First-principles data

* TaLa2ON3 (Immm): r2SCAN volume per atom 14.8 Å³ per atom
* GaVTi2 (P42/mmc): r2SCAN volume per atom 15.5 Å³ per atom
* Ir5Y6 (Immm): r2SCAN volume per atom 21.5 Å³ per atom
* CeCu4Hg (F-43m): r2SCAN volume per atom 15.7 Å³ per atom
* ZnIrZr2 (P21/m): r2SCAN volume per atom 18.7 Å³ per atom
* La3ON2 (Immm): r2SCAN volume per atom 18.1 Å³ per atom
* Han blue (CuBaSi4O10): r2SCAN+U volume per atom 14.2 Å³ per atom; vs measured: volume = 13.96 Å³/atom (diffraction)
* In3Sc4Ge (Pmm2): r2SCAN volume per atom 22.9 Å³ per atom
* NaPtIrO4 (Imma): r2SCAN volume per atom 12.7 Å³ per atom
* C8H5Cl2NO (P21/c): r2SCAN+rVV10 volume per atom 11.8 Å³ per atom
* C7H5Cl2NS (P21/c): r2SCAN+rVV10 volume per atom 12.8 Å³ per atom
* InBiSe2 (R-3m): r2SCAN+rVV10 volume per atom 28.1 Å³ per atom
* AlHf3O (Cmcm): r2SCAN volume per atom 16.5 Å³ per atom
* MgAu5Zn (P4/mmm): r2SCAN volume per atom 17.8 Å³ per atom
* Bi2Mg (C2/m): r2SCAN+rVV10 volume per atom 29.4 Å³ per atom
* Mo2ScBi3O12 (C2/c): r2SCAN volume per atom 14.1 Å³ per atom
* MnCo5Se8 (F-43m): r2SCAN volume per atom 18.3 Å³ per atom
* Fe11MgO18 (P1): r2SCAN+U volume per atom 10.1 Å³ per atom
* SnPtSrGe2 (I4mm): r2SCAN volume per atom 22.6 Å³ per atom
* VSrRbBr6 (P-31c): r2SCAN+U+rVV10 volume per atom 36.0 Å³ per atom
* SnTa2Zr (Cmcm): r2SCAN volume per atom 20.5 Å³ per atom
* Au3Cu5Pd3 (Cm): r2SCAN volume per atom 14.2 Å³ per atom
* Pd4YLa (Cmcm): r2SCAN volume per atom 20.3 Å³ per atom
* Au3PdLa2As4 (P-4m2): r2SCAN volume per atom 21.3 Å³ per atom
* RuAgF6 (F-43m): r2SCAN volume per atom 15.1 Å³ per atom
* NiCoLa (P-6m2): r2SCAN volume per atom 19.4 Å³ per atom
* ZnIrMgSr (R3m): r2SCAN volume per atom 23.6 Å³ per atom
* Zn4Au5Ca2 (Immm): r2SCAN volume per atom 19.9 Å³ per atom
* CrTl2Cl4 (I4/mmm): r2SCAN+U+rVV10 volume per atom 27.2 Å³ per atom
* EuBaI4 (C2/c): r2SCAN+rVV10 volume per atom 45.1 Å³ per atom
* HoAgSe2 (I41md): r2SCAN volume per atom 24.4 Å³ per atom
* Cu4RhSc (F-43m): r2SCAN volume per atom 13.2 Å³ per atom